First-principles data

RaRhAl4 (Pmma); DFT (r2SCAN); V/N 22.6 Å³ per atom
La3AsTe3 (P213); DFT-PBEsol; V/N 29.6 Å³ per atom
RuTeSe (P213); r2SCAN+rVV10; V/N 19.8 Å³ per atom
Mn2Co8Ir10B (R-3m); DFT (r2SCAN); V/N 12.9 Å³ per atom
MgInAlAs2Te (P63mc); r2SCAN+rVV10; V/N 27.8 Å³ per atom
Ca3MgSi4O12 (Ia-3); DFT (r2SCAN); V/N 10.4 Å³ per atom
RaBaPt (P3m1); r2SCAN+rVV10; V/N 46.0 Å³ per atom
PbThO4 (P2/c); HSE06+D3; V/N 13.8 Å³ per atom
Cu2Al (I4/mmm); DFT (r2SCAN); V/N 12.3 Å³ per atom
Ba2TiO4 (I4/mmm); r2SCAN+rVV10; V/N 15.1 Å³ per atom [experiment: Ba2TiO4 (P21/c): volume 17.61 Å³/atom (diffraction)]
PdGeTe3 (R-3m); r2SCAN+rVV10; V/N 25.9 Å³ per atom
Rh7PdZn6Te (Pmm2); DFT (r2SCAN); V/N 14.3 Å³ per atom
TlGdSe2 (P63/mmc); DFT (r2SCAN); V/N 29.7 Å³ per atom
K3SnTe3 (C2/m); r2SCAN+rVV10; V/N 39.7 Å³ per atom [experiment: K3SnTe3 (P21/c): volume 40.08 Å³/atom (diffraction)]
PbPr2PdO7 (Imma); DFT (r2SCAN); V/N 13.9 Å³ per atom
Tl2Ta3HS6 (P63/mcm); r2SCAN+rVV10; V/N 19.9 Å³ per atom
Ta2VN5 (Cmcm); DFT (r2SCAN); V/N 12.2 Å³ per atom
NaBeB3O6 (C2221); DFT-PBEsol; V/N 11.1 Å³ per atom [experiment: NaBeB3O6 (Pna21): volume 10.85 Å³/atom (293 K, diffraction)]
NaGdGe38Se32S8 (P1); DFT (r2SCAN); V/N 24.9 Å³ per atom
Ag2GeTeS2 (Imm2); r2SCAN+rVV10; V/N 24.8 Å³ per atom
Pd13Tl3 (Amm2); DFT (r2SCAN); V/N 16.2 Å³ per atom
NaCu3Ga2Nb2O12 (Pn-3); DFT (r2SCAN); V/N 10.2 Å³ per atom
KGaBr4 (R3c); r2SCAN+rVV10; V/N 33.1 Å³ per atom
Cs3Ga3Te2S4 (C2/c); DFT (r2SCAN); V/N 35.5 Å³ per atom